Simulation summary

DFT (PBE) run on Co3 Cu2 (Immm, orthorhombic), (001) face, 19.0 Å thick film finished: mean distance to the nearest neighbour = 2.450 Å, distance between the film's outermost nuclei = 17.64 Å, shortest distance between two atoms = 2.367 Å
SCAN run on layered hexagonal aluminum nitride (P63/mmc, hexagonal), neutral interstitial N (N_{i}), 48-atom simulation cell finished: net spin moment of the cell = 1 μB, largest spin moment on one atom = 0.286 μB
DFT (PBE) run on Ag2 Au1 In2 (Fmm2, orthorhombic) finished: density of states within about 0.4 eV of the Fermi level = 0.280 states/eV per atom
hybrid DFT (HSE06) run on Sb4Se3Te3 (C2/m), (010) surface, 8.3 Å film finished: ionization energy = 5.24 eV
DFT (LDA) run on ilmenite-type magnesium metastannate, (11-20) face, 10.7 Å thick film finished: electron affinity = 5.90 eV
rVV10 run on Ge1 S3 Sn1 (P21/c, monoclinic) finished: lattice constant a = 7.302 Å, lattice constant b = 10.23 Å, lattice constant c = 6.980 Å, density = 3.795 g/cm³, mean distance to the nearest neighbour = 2.343 Å, β of the conventional cell = 105.3 °; vs expt.: b = 10.22, c = 6.873 Å (on the paper's own axes), density 3.879 g/cm³ (monoclinic, calculated from X-ray cell)
revPBE run on Al1 Co1 Na2 O4 (C2/m, monoclinic), neutral Co-site vacancy (V_{Co}), pure-element reservoirs, 32-atom supercell (remark: doubtful: it includes the strain energy of another functional's geometry) finished: defect formation energy = 3.54 eV
vdW-DF-cx run on dihafnium sulfide (P63/mmc, hexagonal), (10-10) face, 8.8 Å thick film (remark: doubtful: it includes the strain energy of another functional's geometry) finished: surface energy = 2.51 J/m2